crystal, space group, method, cell volume per atom [Å^3/atom], experiment
Al1 As1 O4, Cmmm, r²SCAN, 8.9, Al1 As1 O4 (P3121): volume 13.68 Å³/atom (diffraction)
Ca2 I2 Se4 Y3, P-3m1, r2SCAN+rVV10, 27.7, -
Ca1 Ce1 Nb2 O8, C2, r²SCAN, 12.6, -
Al1 Ba4 O8 Ta1, P21/c, r²SCAN, 16.5, -
Sc2 Se3 Zr1, P-3m1, r2SCAN+rVV10, 20.2, -
Ge2 O6 Sn1, P-31m, HSE06, 10.1, -
Al2 O4 Pb1, Ama2, r²SCAN, 14.1, volume 14.14 Å³/atom (diffraction)
Al2 La1 N3, Cmc21, r²SCAN, 13.2, -
Li2TiS3, P-1, r²SCAN, 16.4, -
Ga1 Pt1, P63/mmc, r²SCAN, 16.9, -
ordered Hf0.75Ti0.25Pt, Im-3m, r²SCAN, 17.7, -
Al4 O9 Rh2, P-3c1, HSE06, 9.1, -
Hf2Zr2CuHg, P4/mmm, r²SCAN, 20.4, -
H1 O1 Sc1, P63mc, r2SCAN+rVV10, 9.8, -
C2 Si1 V5, I4/mcm, r²SCAN, 10.6, -
half-Heusler ZrCoAs, -, r²SCAN, 16.3, -
Cu2SeS, P-4m2, r²SCAN, 18.6, -
Al2 As2 Si5, P3m1, r²SCAN, 21.3, -
La1 Mo5 Re1 S6 Se2, P1, r²SCAN, 19.4, -
Ag2 S4 Si1 Zn1, Pc, r2SCAN+rVV10, 20.5, -
H6 Hf1 Sc2, P-3m1, r2SCAN+D4, 8.7, -
Co4 Mn1 Sb2 Sn1 Zr2, P3m1, r²SCAN, 16.6, -
Pb1 Tl1, P63/mmc, r²SCAN, 30.6, -
Ag3 Ir5 S9, C2/m, HSE06, 18.8, -
BeB7As7Te, Pmm2, HSE06, 14.5, -
O12 S1 Ti5, P-1, HSE06, 11.7, -
Al1 O8 Sn6, F-43m, r²SCAN, 17.8, -
N3 Rb1 Zr2, P-3m1, HSE06, 14.7, -
KAg2SbS4, I222, r²SCAN, 25.6, KAg2SbS4 (I-42m): volume 25.01 Å³/atom (diffraction)
O2 Sc1 Y1, R-3m, r²SCAN, 16.7, -
CaMgAl4C4, P-3m1, r²SCAN, 12.2, -
Br2 Hf1 O1, Immm, r²SCAN, 25.8, -